DFT results

crystal	symmetry	system	functional	remark	result	observed
a-In–Ga–Zn–O with cation ratio In:Ga:Zn = 3:1:1	-	O atom (bonded to 1 In, 1 Ga and 1 Zn at 1.84 to 2.20 Å), quenched sample no. 3, free of defects	LAK on r²SCAN geometries	such values missed their lab check; a learned potential made the glass	¹⁷O quadrupole coupling constant (C_Q) -3.01 MHz	-
isolated neutral O–Ar atom pair	-	lowest state identified, spin-unrestricted SCF	scalar-relativistic r²SCAN	-	net number of unpaired spins at a separation of 1.4 Å 0.00; net number of unpaired spins at a separation of 1.5 Å 0.00; net number of unpaired spins at a separation of 1.6 Å 0.00; net number of unpaired spins at a separation of 1.8 Å 0.00; net number of unpaired spins at a separation of 2 Å 2; net number of unpaired spins at a separation of 2.2 Å 2	-
aqueous-phase hydrolysis of the Si-O linkage by water in the SiF3-OSi(OH)3 cluster representing SiO2	-	in neat water with 3 additional explicit waters, associative route	ωB97M-V/C-PCM//B3LYP-D4	this method missed its lab check	relative Gibbs energy of TS4 (Si-O bond breaking, 25 °C, separated reactants set to zero) 27.8 kJ mol⁻¹; ΔG_PC relative to isolated reactants (T = 25 °C) 23.5 kJ mol⁻¹	-
2×1-reconstructed Si(001) with unrebonded SB steps, otherwise H-terminated	-	reaction Cl* + H* → HCl(g) (recombinative desorption) at two neighbouring atoms of a step's edge (Ge-Cl and Ge-H), 4.73 nm² surface cell	rev-vdW-DF2//r²SCAN+rVV10	r2SCAN+rVV10 missed its lab check on barriers; a spin crossing wasn't calculated; a state with two lone dangling bonds may have a lower, spin-polarized form; the saddle may be that of another motion	activation energy 1.97 eV; energy barrier of the reverse surface reaction, from adsorbed products 0.11 eV	-
CH3C(CH)OH(ads) → CH3C(CH)O(ads) + H(ads) on RhAl(110) with mixed Al/Rh termination	-	-	rev-vdW-DF2	not checked against measurements	ΔE of reaction with adsorbates at infinite separation -0.63 eV	-
cleavage of the CH2Cl–H bond in gas-phase CH3Cl	-	-	r²SCAN-D4//ωB97X-D3(BJ)	not checked against measurements	bond dissociation energy at 0 K 3.97 eV	-
fragmentation of surface-bound Ti(cyclo[CCHCHCHCHCH])(C6H6) into Ti(C6H6) and cyclo[CCHCHCHCHCH] adsorbates on aluminum-terminated Al3Ti(110)	-	-	RPBE//rev-vdW-DF2	-	E_a from the adsorbed reactant 0.00 eV	-
reaction [Ni(C6H4O2)(H2O)4] + C6H4O2²⁻ ⇌ [Ni(C6H4O2)2(H2O)2]²⁻ + 2 H2O in aqueous solution	-	ligand, in any protonation state: catecholate	r²SCAN-D4/SMD//B3LYP-D4 with no outer waters	the same calculation in ωB97M-V/SMD missed its lab check; the method's mean absolute error on like measurements is 8.8 log units; a structure keeps a stray imaginary mode	log10 of the complex formation constant at 25 °C 16.1	-
isolated neutral W–Hg atom pair	-	lowest electronic state found, positive when Hg carries the partial positive charge	scalar-relativistic r²SCAN	-	μ(R = 2.8 Å) -0.23 D	-
bare wurtzite ZnO(10-10)	-	ordered monolayer of the thiol C18H38S (R-SH → RS* + H*, R = octadecyl, H* on a surface anion), Γ = 3.98 molecules nm⁻², 2/cell	optB88-vdW on rev-vdW-DF2 geometries	this kind of calculation missed its lab check; such changes were mostly too negative	surface-dipole contribution to the work function change on coating (vacuum-level step, no band bending) -0.78 eV	-
tetragonal Cu-Al compound CuAl2(112)	I4/mcm, tetragonal	outer planes as cut: Al/Al/Al2Cu2/Al at depths of 0.0/0.8/1.4/2.1 Å, axes: 6.0 × 6.0 × 4.9 Å	optB88-vdW//rev-vdW-DF2	not checked against measurements	E_surf (at mid-range chemical potentials) 1.1 J/m²	-
polar orthorhombic (Pca21) HfO2 with Al on 6.25% of the cation sites and compensating vacancies on 1.56% of the O sites	-	(111) film at +1% biaxial strain, one quasi-random Hf30Al2O63 cell	r²SCAN+rVV10	not checked against measurements	direction-averaged clamped-strain static permittivity 23.1; out-of-plane static dielectric constant at fixed strain 24.1; ε_∞ (mean) 4.62; clamped static relative permittivity along a (long axis) 19.2; static relative permittivity ε_r along the b axis at constant strain 24.3; ε_c at fixed strain (static, polar axis) 25.7	-
orthorhombic Pt-Al compound Pt2Al	Pnma, orthorhombic	-	RPBE//rev-vdW-DF2	-	formation energy per atom -0.8 eV per atom	Pt2Al (Pmma): formation enthalpy = -264 kJ/mol (quoted from the de Boer 1988 and Pretorius 1991 compilations)
isolated neutral Cr–Tl atom pair	-	lowest-energy electronic solution found, head-on encounter, energy as E_CM	scalar-relativistic MP2	not checked against measurements; lacks spin-orbit coupling, which matters here; less sure, as one determinant describes the pair poorly	apsis of the collision at 30 eV 1.452 Å	-
clean amorphous Al2O3	-	C atom (in C2H6Al; bonded to 3 H and Al) of reacted AlMe3 (split into C2H6Al (on Al and O) and CH3 (on Al)), θ = 0.90 nm⁻²	HSE06 ΔSCF on r²SCAN+rVV10 geometries	its lab check passed, but had no case like this; one small patch, and a learned potential made the glass; other products may be lower	carbon 1s ionisation energy referred to the adsorbate-free surface's vacuum level after calibration against a single measured line 289.81 eV	-
gas-phase reaction SiH2(NH2Me) → SiH2 + MeNH2	-	-	a collision-limit estimate on ωB97M(2)//PBE0-D3(BJ)	not checked against measurements	maximum possible log10 k∞ at 200 °C, k∞ in s⁻¹ 3.1; maximum possible log10 k∞ at 300 °C, k∞ in s⁻¹ 5.6; maximum possible log10 k∞ at 400 °C, k∞ in s⁻¹ 7.3	-